Crystal, Symmetry, Case, lab value, Method, Result
ScB7N8, Cm, +1% uniaxial strain along [010], -, SevenNet-0+D3(BJ) (machine-learned potential), E_strain 1.611 meV/atom; uniaxial stress (tension positive) 5.533 GPa
Bi3SbSe6, R3m, -, -, PET-MAD-S 1.6+D3(BJ) (machine-learned potential), elastic stiffness constant C44 20.68 GPa; ν_VRH 0.263
AlB3N4, Pmm2, -, -, DFT (LDA), computed energy gap 2.44 eV
fluorite-type AuIn2, -, -, "Debye temperature = 187 K (CaF2 type, calorimetric, extrapolated to 0 K)", SevenNet-0 (machine-learned potential), v_L (polycrystal) 2.480 km s⁻¹; v_t (polycrystal) 0.953 km s⁻¹; Debye temperature derived from elastic moduli 110.1 K
ZnSnO2, P-6m2, -, -, rev-vdW-DF2, density ρ 5.137 g/cc; mean nearest-neighbour distance 2.045 Å; cell parameter a 3.311 Å; lattice parameter c 14.72 Å; first-shell ⟨d⟩ at the O site 2.103 Å
SnSO4, Pnma, at 9 GPa, SnSO4 (Pnma) at ambient pressure: volume = 13.87 Å³/atom (diffraction), rVV10, volume 12.0 Å³/atom
MgCd3Zn2O6, P3m1, P3m1 order with 12% unlike pairs, -, DFT-PBE, density ρ 5.572 g/cc; mean nearest-neighbour distance 2.062 Å; cell parameter a 3.445 Å; lattice parameter c 34.12 Å
LaAsTe, Pnma, +2.4% biaxial strain in the (001) plane, -, DFT (r2SCAN), E_strain 12.11 meV/atom; half-trace of the in-plane stress tensor (compression negative) 2.730 GPa
CdSeMoO6, -, "two-dimensional (2D) nanosheet, -3% biaxial strain in its plane", -, WC, CBM depth below vacuum 5.38 eV
PdNi3Ag2Sn2, Pm, +1.5% biaxial strain in the (010) plane, -, revPBE, DOS within ~0.2 eV of E_F 0.628 states/eV per atom; E_strain 3.049 meV/atom; half-trace of the in-plane stress tensor (compression negative) 2.010 GPa
CaTi2Pb2, P4/nmm, at 2 GPa, -, DFT-PBEsol, DOS within ~0.2 eV of E_F 1.653 states/eV per atom
Pb2HfZrO6, R3m, -, -, DFT-PBEsol, total (electronic + ionic) dielectric constant 50.1